Calculated properties

At the HSE level, LuYO3 [P3m1] (+2% biaxial strain in the (0001) plane, other dimensions held) shows a calculated Eg (direct) of 5.836 eV. At the DFT-LDA level, GeSi6C6Sn [R3m] shows a calculated band-gap energy of 0.00 eV. According to GGA-PBEsol, MgZnO2 [R-3m] has a mean atomic volume of 9.5 Å^3/atom. At the GGA-PBEsol level, InGa3Sb4 [P3m1] (-1.5% biaxial strain in the (0001) plane) shows a unit cell dimension a of 4.316 Å, a lattice constant c of 14.56 Å, a volumetric mass density of 5.734 g/cm^3, an average nearest-neighbor distance ⟨dNN⟩ of 2.656 Å, a d_min(Ga–first shell) of 2.642 Å and a longest Ga bond length in the first coordination shell of 2.657 Å. According to GGA-PBE, LaScSi2O7 [C2] (-1% biaxial strain in the (001) plane) (remark: doubtful) has a hole effective mass (harmonic mean over directions) of 2.117 m_e. According to PBE+rVV10L, MnNi2Zn [Pmmm] has a mean atomic volume of 12.0 Å^3/atom. According to MACE-MPA-0 (machine-learned potential), ScCu2AlO4 [P-3m1] has a mean atomic volume of 11.8 Å^3/atom. At the MEAM (force field) level, Fe5Ni [C2/m] (+2.4% uniaxial strain along [010], other dimensions held) shows a strain energy Es of 4.134 meV per atom and a longitudinal stress in uniaxial tension (+) or compression (−) of 4.585 GPa. At the GGA-PBEsol level, WMoO6 [Pmm2] shows a mean atomic volume of 13.9 Å^3/atom. According to HSE06@PBE, MgTe [F-43m] has a calculated band-gap energy of 3.09 eV. In the lab, MgTe (F-43m) shows a band gap of 3.5 eV (quoted in the Experimental column of Table 1). At the GGA-PBEsol level, Ti2NbCN2 [I4mm] shows a DOS within ~0.2 eV of EF of 0.312 states/eV per atom, an unscreened plasma energy averaged over polarisation directions of 6.858 eV, a Drude plasma frequency for light polarized in the basal plane of 7.846 eV, a c-axis unscreened plasma energy of 4.239 eV, a direction-averaged ρλ of 7.928 10⁻¹⁶ Ω m² and a basal-plane ρλ of 6.282 10⁻¹⁶ Ω m². According to GGA-PBE, Mg2SnSe3 [P-3m1] has an elastic stiffness c13 of 37.98 GPa, an elastic stiffness c33 of 98.42 GPa, an elastic stiffness c44 of 36.57 GPa, an isotropic Poisson ratio (VRH) of 0.263, an aggregate compressional wave velocity VP of 4.533 km/s and a polycrystalline transverse sound velocity of 2.571 km/s.